Calculations on FeB-type hafnium monosilicide with DFT-HSE06 yield a V/N of 16.9 Å³ per atom. Experimentally, it has a volume of 16.97 Å³/atom (diffraction).